Computed values

- Nb3WNi4Ge4 (Pm): r2SCAN average volume per atom 14 Å^3/atom
- Sc3Se (Cmcm): SevenNet-l3i5 (machine-learned potential) average volume per atom 22 Å^3/atom
- CuAgZnSnS4 (I-4): HSE06 average volume per atom 22 Å^3/atom
- Co4FePtNi12 (P-1): EAM (force field) average volume per atom 11 Å^3/atom
- strontium orthovanadate (Sr3V2O8) (R-3m): PBEsol average volume per atom 14 Å^3/atom; vs experimental value: volume = 14.10 Å³/atom (diffraction)
- aluminium orthovanadate (AlVO4) (Cmcm): PBEsol average volume per atom 11 Å^3/atom
- MgYAu4Zn2 (R-3m): PBEsol average volume per atom 18 Å^3/atom
- HfTiPd4Al2 (P-6m2): PET-MAD-S 1.6 (machine-learned potential) average volume per atom 16 Å^3/atom
- Hg3ZnSe4 (I-42m): r2SCAN average volume per atom 28 Å^3/atom
- LiBa2RuO6 (Fm-3m): PBEsol (remark: doubtful) average volume per atom 13 Å^3/atom
- AuCuIn (I4mm): SevenNet-l3i5 (machine-learned potential) average volume per atom 18 Å^3/atom
- CuI2Br (P2_1/m): r2SCAN+D3(BJ)-ATM average volume per atom 32 Å^3/atom
- SrBi2HfSO5 (P1): r2SCAN average volume per atom 18 Å^3/atom
- chalcopyrite BeCN2 (I-42d): SG4 average volume per atom 6 Å^3/atom
- Zn4SSe3 (Cm): PBEsol average volume per atom 22 Å^3/atom
- SrPo (Fm-3m): PBEsol+D3 average volume per atom 38 Å^3/atom; vs experimental value: volume = 39.23 Å³/atom (diffraction)
- Fr2TlRhF6 (Fm-3m): PBEsol average volume per atom 20 Å^3/atom
- BaMg2P2O8 (P-3): HSE06 average volume per atom 15 Å^3/atom
- Hf3ZrRh2 (P4/mmm): r2SCAN average volume per atom 19 Å^3/atom
- Cu3SbTeSe3 (Cm): PET-OMAD-S (machine-learned potential) average volume per atom 23 Å^3/atom
- La3Pd3PtGa4 (Imm2): HSE06 average volume per atom 22 Å^3/atom
- ZrCoBC (P4/nmm): r2SCAN average volume per atom 11 Å^3/atom
- Sc6S5 (C2/m): PET-OMat-S (machine-learned potential) average volume per atom 19 Å^3/atom
- Ti3V3Pt2 (R32): vdW-DF-cx average volume per atom 15 Å^3/atom